How well do first-principles methods describe Na2B2S5 (Pnma)?

Volume
- experiment: 21.45 Å³/atom (diffraction)
- calculated, r²SCAN: 21.53 Å³/atom